Simulation summary

PET-OMat-S (machine-learned potential) predicts that CSi3 (P2_1/m, #11) has a volume per atom of 15.2 Å^3/atom.
SevenNet-l3i5 (machine-learned potential) gives Sc2AlP3 (P-6m2, #187) a volume per atom of 18.2 Å^3/atom.
rigid-ion Morse (force field) predicts that Ba2ZrTiO6 (Fm-3m, #225) (at 5 GPa) has a volume per atom of 13.3 Å^3/atom.
PBE gives Sn4SiC3 (P3m1, #156) a volume per atom of 18.6 Å^3/atom.
r2SCAN gives ScAl3O6 (Cm) (+2.4% biaxial strain in the (100) plane) a volume per atom of 10.5 Å^3/atom.
SevenNet-0 (machine-learned potential) predicts that rhombohedral lithium niobate (R3c, #161) (+2.4% uniaxial strain along [11-20]) has a volume per atom of 11.3 Å^3/atom. When unstrained LiNbO3 (R3c) is measured, the volume is 10.62 Å³/atom (diffraction).
MACE-MPA-0 (machine-learned potential) gives CaLa2HfZn4 (R-3m, #166) a volume per atom of 23.7 Å^3/atom.
EAM (force field) predicts that L10 iron palladium (P4/mmm, #123) has a volume per atom of 13.4 Å^3/atom.
MACE-MPA-0 (machine-learned potential) predicts that willemite-II silicon nitride (-1.5% biaxial strain in the (111) plane) has a volume per atom of 9.5 Å^3/atom. In the lab, unstrained Si3N4 (P63/m) shows a volume of 10.40 Å³/atom (295 K, diffraction).
r2SCAN predicts that CaZn3O4 (Fmm2, #42) (I-4 order) has a volume per atom of 13.1 Å^3/atom.
r2SCAN predicts that ZrV2TaSi8 (C222, #21) has a volume per atom of 14.1 Å^3/atom.
MACE-MPA-0 (machine-learned potential) predicts that CsRbHfF6 (P3m1, #156) (+3% uniaxial strain along [11-20]) has a volume per atom of 20.2 Å^3/atom.
PET-OMat-S (machine-learned potential) predicts that TaWO4 (I4_1md, #109) (remark: doubtful: it relaxed to a cell whose proportions differ from the given one's by over 8%) has a volume per atom of 12.6 Å^3/atom.
PET-OMAD-S (machine-learned potential) predicts that Hf3NbN4 (Pm-3m, #221) has a volume per atom of 11.2 Å^3/atom.
PBEsol+D3 gives bütschliite K2CaC2O6 a volume per atom of 13.3 Å^3/atom. Measurements on K2CaC2O6 (R-3m) find a volume of 13.83 Å³/atom (diffraction).
LDA gives 6R-lead iodide a volume per atom of 39.4 Å^3/atom. Experiment gives it a volume of 41.84 Å³/atom (diffraction).
SevenNet-0 (machine-learned potential) gives CoNi3Si4 (Pm) a volume per atom of 12.1 Å^3/atom.
PBEsol predicts that Zn3WN4 (Pmc21) has a volume per atom of 12.4 Å^3/atom.
PBEsol predicts that Zn3Sb2 (trizinc diantimonide) (Pn-3m, #224) has a volume per atom of 24.4 Å^3/atom.
PET-OMAD-S+D3(BJ) (machine-learned potential) predicts that ZrSi3O8 (R3m, #160) (at 0.5 GPa) has a volume per atom of 19.7 Å^3/atom.
PBEsol gives CrSiO4 (Cmmm) a volume per atom of 8.6 Å^3/atom.
r2SCAN predicts that ordered Ge0.5Si0.5C (R3m, #160) has a volume per atom of 11.6 Å^3/atom.
PET-OMat-S (machine-learned potential) predicts that ordered LiCl0.75Br0.25 (R-3m, #166) (at 4 GPa) has a volume per atom of 16.2 Å^3/atom.
PBEsol gives MnZnO2 (P-6m2, #187) (remark: not the ground state) a volume per atom of 11.9 Å^3/atom.
r2SCAN+SOC gives Y2Al5In (I4/mmm) a volume per atom of 20.0 Å^3/atom.
SevenNet-0 (machine-learned potential) gives CdZnH2F2 (Cmmm, #65) (remark: doubtful: it relaxed to a cell whose proportions differ from the given one's by over 8%) a volume per atom of 12.2 Å^3/atom.
PBE gives Ho2RhCoNi2 (Pnma, #62) a volume per atom of 16.7 Å^3/atom.
PBE+D3(BJ) gives ordered CdSe0.5Te0.5 (R3m, #160) a volume per atom of 31.8 Å^3/atom.
PBE+D3(BJ) predicts that ordered In0.25Ga0.75S (P3m1, #156) has a volume per atom of 22.8 Å^3/atom.
PBEsol gives ordered AlAs0.5Sb0.5 (P-4m2, #115) (-2% uniaxial strain along [100]) a volume per atom of 25.7 Å^3/atom.
PBEsol predicts that ordered Si0.5Sn0.5 (Fm-3m, #225) has a volume per atom of 21.7 Å^3/atom.
LDA predicts that rock-salt niobium carbide (Fm-3m, #225) has a volume per atom of 10.9 Å^3/atom. In the lab, it shows a volume of 11.16 Å³/atom (diffraction).